Simulation summary

Calculations on NiRuSi4 (space group P4/mmm) with DFT (r2SCAN) yield a density of 5.43 g/cm³, an energy above competing phases of 104 meV/atom, a cohesive energy of 5.29 eV/atom and a states at Fermi level of 0.34 per eV per atom. Calculations on Pt4Te3Se (space group R3m) with r2SCAN+D4 yield a shear modulus of 28 GPa and a Young's modulus of 72 GPa. Calculations on Ge2IrO6 (space group P4_2/mnm) with DFT (r2SCAN) yield a density of 8.14 g/cm³, an energy above competing phases of 52 meV/atom and a cohesive energy of 5.02 eV/atom. In experiments on GaAlO3 (alloy, R-3c), the band gap is 6.45 eV (film, XPS energy-loss onset). With hybrid DFT (HSE06), we obtain for GaAlO3 (space group R32) a calculated least direct gap of 6.18 eV and a calculated band gap with spin-orbit coupling of 6.02 eV. With r2SCAN+rVV10, we obtain for SrCa3Al2Ge2O12 (space group P-4m2) a formation energy of -2.74 eV per atom. With hybrid DFT (HSE06), we obtain for Cs6CdTl6Pb6 (space group R-3) a calculated least direct gap of 0.84 eV and a calculated band gap with spin-orbit coupling of 0.69 eV. With hybrid DFT (HSE06), we obtain for NaCuO2 (space group Pnnm) (temperature: 300) a lattice thermal conductivity along c at 300 K by the Boltzmann equation in HSE06 of 32.95 W/(m K). Calculations on Cs3Rh2Cl9 (space group P6_3/mmc) with r2SCAN+rVV10 yield a net magnetic moment of 0.00 μB per atom. Calculations on NaCaBiTi3O3F12 (space group Cc) with r2SCANh yield a formation energy of -3.44 eV per atom. With hybrid DFT (HSE06), we obtain for B3ON2F (space group Cm) a calculated band gap of 6.31 eV. With DFT (PBEsol), we obtain for CuBe2BS4 (space group Pmn2_1) (remark: without LO-TO splitting) a highest zone-center phonon frequency of 690 cm⁻¹. With r2SCAN's bands fitted to HSE06's (with spin-orbit coupling), we obtain for SrGa2P2 (space group P2/m) (temperature: 900, bands: hse06, carriers: holes, doping: 19) a band gap of the bands used, in HSE06 with spin-orbit coupling of 1.04 eV. With r2SCAN+rVV10, we obtain for Cs2Ag2Cu2TaVTe8 (space group P21) a shear modulus of 11 GPa and a Young's modulus of 27 GPa. Calculations on CaCu4P2 (space group Cmmm) with DFT (r2SCAN) yield a net magnetic moment of 0.00 μB per atom. With DFT (PBEsol), we obtain for a (211)-oriented surface of L12 PdCu3 (space group Pm-3m) a surface energy of 1.89 J/m². With r2SCAN+rVV10, we obtain for KGaTe2 (space group I4/mcm) a calculated least direct gap of 1.17 eV. With DFT (r2SCAN), we obtain for Lu2Sc2SiBiTe2 (space group Cmmm) a cohesive energy of 4.63 eV/atom and a states at Fermi level of 0.347 per eV per atom. Calculations on Ba3HfTa2S9 (space group P6_3/mmc) with DFT (r2SCAN) yield a formation energy of -1.86 eV per atom. Calculations on ScZrNb4Cu3 (space group P4/nmm) with isotropic Eliashberg theory in PBEsol yield a superconducting temperature by isotropic Eliashberg theory of 9.8 K. With DFT (r2SCAN), we obtain for Zr2MnCo4SnSb2 (space group P3m1) a bulk modulus of 147 GPa. Measurements on HfO2 (amorphous) find a band gap of 5.7 eV (electron energy loss spectroscopy). Calculations on HfO2 (space group I4/m) with PBE0 yield a calculated band gap of 6.84 eV. With r2SCAN+U, we obtain for Sr3Fe2TeO9 (space group P-3m1) a formation energy of -2.35 eV per atom. Calculations on CoRhAl6 (space group P-6m2) with r2SCAN, from the Fermi surface yield a mean plasma frequency of 4.01 eV. With DFT (r2SCAN), we obtain for TiW3N4 (space group Pm-3m) a spin polarisation of the current, negative for the minority spin of 0.00 %, a lowest plasma frequency of any direction of 8.39 eV, a highest plasma frequency of any direction of 8.39 eV, a resistivity times mean free path of 5.1 10⁻¹⁶ Ω m², a resistivity times mean free path, along the best axis of 5.1 10⁻¹⁶ Ω m² and a resistivity times mean free path, along the worst axis of 5.1 10⁻¹⁶ Ω m². Calculations on Ni2(AsO4)Cl (space group I4_1/amd) with DFT (r2SCAN) yield a bulk modulus of 133 GPa. With DFT (r2SCAN), we obtain for Si11As4 (space group P-4m2) a net magnetic moment of 0.00 μB per atom. With r2SCAN+rVV10, we obtain for LiTe2 (space group Pa-3) (no spin) a volume of 27.4 Å³ per atom. With r2SCAN+rVV10, we obtain for Ba3NiO4 (space group I4/mmm) a formation energy of -2.38 eV per atom. Calculations on a (01-13)-oriented surface of NaYZn2Te4 (space group P-3m1) with r2SCAN+rVV10 yield a surface energy of 0.47 J/m². Calculations on NaScS2 (space group R-3m) (temperature: 300, grain: 20) with r2SCAN+rVV10 yield a lattice thermal conductivity in its best direction at 300 K by the Boltzmann equation in r2SCAN of 9.15 W/(m K), a mean lattice thermal conductivity with one isotope of each element at 300 K by the Boltzmann equation in r2SCAN of 7.41 W/(m K), a share of the heat-carrying phonons' scattering that is by four-phonon collisions at 300 K by the Boltzmann equation in r2SCAN of 14.0 %, a free path beyond which half of the heat is carried at 300 K by the Boltzmann equation in r2SCAN of 14.3 nm, a lattice thermal conductivity along a at 300 K by the Boltzmann equation in r2SCAN of 9.15 W/(m K) and a lattice thermal conductivity along b at 300 K by the Boltzmann equation in r2SCAN of 9.15 W/(m K). Calculations on Cs4K3GaAs2 (space group C2/m) with DFT (r2SCAN) yield a volume of 62.3 Å³ per atom. With hybrid DFT (HSE06), we obtain for BaAcScZrO6 (space group P1) a calculated band gap of 5.51 eV.